We ran HSE06 on AgInW2O8 in P2/c and found that its formation energy is -1.8 eV/atom.
We ran r2SCAN+rVV10 on Na2HgCl4 in Fd-3m, cubic and found that its m*_DOS,e is 0.42 mₑ, its DOS effective mass md* for holes is 6.23 mₑ, its smallest vertical gap to the next band up among states near the conduction band edge is 0.44 eV, its m*e along the lightest axis is 0.43 mₑ, its maximum directional electron effective mass is 0.43 mₑ and its splitting between the spin-up and spin-down conduction band minima is 0.00 eV.
When CuCdAlTe3(100) surface in Cm, monoclinic is calculated with r2SCAN+rVV10 (remark: may be polar), the surface formation energy is 0.5 J/m^2.
We ran PBEsol on Zr3Tl2C2 in P63/mmc, hexagonal and found that its calculated density is 9.34 g/cm^3, its energy relative to competing phases is 46 meV/atom and its total density of states (TDOS) at EF is 0.37 per eV per atom.
We ran r2SCAN+rVV10 on W2SeS3 in P-6m2, hexagonal and found that its magnetization M is 0.0 μB/atom.
We ran r2SCAN on HfZrAs2 in P-6m2, hexagonal and found that its magnetization M is 0.0 μB/atom.
We ran r2SCAN on K2ZrO2(O2) in P-1 and found that its mean atomic volume is 17 Å3/atom.
We ran RPBE on the (10-1) surface of Y4GaTe3 in P2/c (remark: on (10−1), N next to Y, H to Ga and Y) and found that its activation barrier Ea for dissociating gaseous NH3 on the surface, calculated with the RPBE functional is 0.25 eV, its ΔE‡(NH3* dissociation, RPBE) is 1.01 eV, its NH3 dissociation TS energy (RPBE) is 0.25 eV and its DFT-RPBE energy of side-by-side NH3 dissociation products is -0.67 eV.
We ran HSEsol on InAlP2 in Pna21 and found that its mean atomic volume is 22 Å3/atom.
When Mg2CdS3 in Cmc21, orthorhombic is calculated with HSE06, the calculated band gap Eg is 3.7 eV.
When HgBeF4 in I41/a, tetragonal is calculated with HSE06, the calculated lowest direct bandgap is 5.06 eV and the calculated energy gap including spin-orbit interaction is 4.63 eV.
We ran HSE06 on Ca7La16ZnSn8O48 in P-1 and found that its calculated band gap Eg is 5.5 eV.
When CsNi3In5 in P6/mmm is calculated with r2SCAN+rVV10, the mean surface energy of the equilibrium morphology is 0.64 J/m^2, the area fraction of the dominant facet family in the Wulff shape is 49 %, the flatness of the Wulff construction is 2.42, the Wulff shape elongation is 1, the equilibrium crystal shape (ECS) sphericity Ψ is 0.81 and the energy of formation for a particle 5 nanometres in size is -0.050 eV/atom.
When FeAl3(112) surface in P42/mnm, tetragonal (non-spin-polarized) is calculated with r2SCAN (remark: may be polar), the surface formation energy is 2.0 J/m^2.
We ran HSE06 on In15GaN16 in P-42m and found that its calculated energy gap including spin-orbit interaction is 0.60 eV.
We ran r2SCAN on V4AlC3 MAX phase and found that its calculated band gap Eg is 0.0 eV.
When Ta3Se2 in I4/mmm, tetragonal is calculated with r2SCAN, the formation energy is -0.6 eV/atom.
We ran r2SCAN on Ni2ZrAl in Fm-3m, cubic and found that its magnetization M is 0.0 μB/atom.
When AgIn5Se8 in F-43m is calculated with r2SCAN+rVV10, the mean atomic volume is 26 Å3/atom. When AgIn5Se8 (P-42m) is measured, the volume is 27.86 Å³/atom (diffraction).
When CuAu-ordered Ga2SbAs is calculated with HSE06, the calculated lowest direct bandgap is 0.66 eV and the calculated energy gap including spin-orbit interaction is 0.46 eV. Experiment gives GaAs0.5Sb0.5 (alloy, F-43m) a band gap of 0.81 eV.
When ScIr2Al in Fm-3m, cubic is calculated with r2SCAN, the formation energy is -1.1 eV/atom.
When LiLa2BiO6 in P21/c is calculated with HSE06, the calculated band gap Eg is 4.1 eV.
We ran vdW-DF-cx on CsRbHg in R3m, rhombohedral and found that its formation energy is -0.1 eV/atom.
We ran r2SCAN on Ti3C2Sb in P63/mmc, hexagonal and found that its calculated density is 6.04 g/cm^3, its energy relative to competing phases is -5 meV/atom, its atomisation energy per atom is 6.16 eV/atom and its total density of states (TDOS) at EF is 0.40 per eV per atom.
We ran r2SCAN on KMn4Se8 in R-3m and found that its largest site-resolved magnetic moment is 3.77 μ_B, its saturation magnetization is 0.49 T, its absolute spin polarisation at the Fermi level is 100 % and its energetic preference for ferromagnetism over the lowest-lying alternative ordering is 70 meV per magnetic atom.
We ran HSE06 with spin-orbit coupling on ZnBe3Te4 in P63mc, hexagonal and found that its calculated band gap Eg is 2.2 eV.
We ran PBEsol on Sr3Ga3Ge2NbO14 in P321, trigonal and found that its elastic shear modulus is 43 GPa and its Young's modulus is 113 GPa.
When TlY5Al12N18 in Cm, monoclinic is calculated with r2SCANh, the formation energy is -1.5 eV/atom.
We ran r2SCAN on Sn2Nb2O7 in C2/c, monoclinic and found that its calculated density is 5.29 g/cm^3, its energy relative to competing phases is 30 meV/atom and its atomisation energy per atom is 5.91 eV/atom.
We ran r2SCAN+rVV10 on CsDyTe4(001) surface in P4/nbm, tetragonal (remark: may be polar) and found that its surface formation energy is 0.6 J/m^2.
We ran r2SCAN on Ca2VN3(010) surface in C2/c, monoclinic (remark: on (010), nearest to Ca and N) and found that its activation barrier Ea for NH3(ads) dissociation calculated with the r2SCAN functional is 0.20 eV, its energy of the NH3 dissociation transition state with the r2SCAN functional is -0.6 eV and its NH3 dissociated-state energy with the fragments next to each other (r2SCAN meta-GGA) is -1.45 eV.
We ran r2SCAN+rVV10 on HgZnSn2P4 in I-4, tetragonal and found that its formation energy is -0.1 eV/atom.